optB86b-vdW run on Sb4 Se3 Te3 (space group Cm, no. 8) finished: calculated band gap = 0.13 eV [measured: Sb2Se1.5Te1.5 (alloy): optical gap 0.09 eV (optical properties)]
r2SCAN run on C1 Ru3 Zr1 (space group Pm-3m, no. 221), (100) face (remark: on the Ru2C side of (100), next to Ru and Zr) finished: energy of H2's fragments side by side in r2SCAN = -0.77 eV
r²SCAN+U run on O7 Ti1 V2 (space group Pa-3, no. 205), Vac_V^0 center, under vanadium-rich conditions finished: formation energy = 10.37 eV
r2SCAN run on Fe5CoAl6 (space group P2/m) finished: formation energy = -0.24 eV/atom
r²SCAN+rVV10 run on O6 Ru1 Y2 (space group P21/c, no. 14) finished: bulk modulus = 98 GPa
r²SCAN0 run on CuTaO3 (space group C2/m) finished: calculated band gap = 3.93 eV [measured: CuTaO3 (R-3c): band gap 2.23 eV (powder, diffuse reflectance)]
r2SCAN run on Ge2 Os2 Th1 (space group I4/mmm, no. 139), (105) face finished: work function = 3.91 eV
r²SCAN+rVV10 run on O6 Sc2 Sr3 (space group R-3c, no. 167) finished: formation energy = -3.44 eV/atom
r²SCAN+U+rVV10 run on NiV2O6 (space group P-1), (010) surface finished: ionization potential = 7.76 eV
r²SCAN+rVV10 run on In1 Sb5 Zn2 (space group Cm, no. 8) finished: formation energy = 0.09 eV/atom
r²SCAN+rVV10 run on Ge1 Hf3 (space group P42/n, no. 86), (121) face finished: surface energy = 2.35 J/m2
HSE06 run on O9 Tl1 U3 (space group P6/mmm, no. 191) finished: calculated band gap = 0.00 eV
r2SCAN run on Cd15 Mg8 S24 Sr1 (space group P1, no. 1), (010) face finished: surface energy = 0.44 J/m2
r2SCAN run on B90 Cr1 Ta44 (space group C2/m, no. 12) (remark: the magnetic order is undecided) finished: largest atomic moment = 2.73 μB, magnetisation = 0.03 T, size of the spin polarisation at Fermi level = 2 %
r2SCAN run on Co4 Fe3 Ge2 (space group P-3m1, no. 164) finished: formation energy = -0.19 eV/atom
r2SCAN run on CuBC4N4 (space group P-43m) finished: static dielectric constant = 3.3
HSE06 run on Cu2 Se2 Si1 Te2 Zn1 (space group C2, no. 5) finished: complexity factor of the holes in HSE06 = 0.9, hole mass in HSE06, in the lightest direction = 0.44 mₑ, hole mass in HSE06, in the heaviest direction = 0.87 mₑ, least vertical distance from the holes' band to the next, near its edge, in HSE06 = 0.07 eV, assured complexity factor of the holes in HSE06 = 0.9, assured density-of-states mass of the holes in HSE06 = 0.52 mₑ
r2SCAN run on yttrium disulfide (space group P21/c, no. 14) finished: shear modulus = 48 GPa, Young's modulus = 120 GPa
G0W0 from r²SCAN run on CdGaSbTe (space group R3m) finished: calculated band gap by G0W0 = 0.71 eV
r²SCAN, from the Fermi surface run on Cu3 Si1 Y2 (space group P21/m, no. 11) finished: mean plasma frequency = 3.25 eV
r2SCAN run on Ti12Ga8N3F (space group R32), no spin finished: calculated band gap = 0.00 eV
r2SCAN run on As8 Mg1 O32 Sr3 Zr4 (space group Cm, no. 8), (010) face (remark: perhaps lowered by a distortion) finished: surface energy = 1.00 J/m2
HSE06 run on K2 P4 Si1 Zn3 (space group Ibam, no. 72) finished: calculated band gap = 1.60 eV
r²SCAN+rVV10 run on O1 Sr2 Te1 (space group P4/nmm, no. 129) finished: volume = 26.8 Å³/atom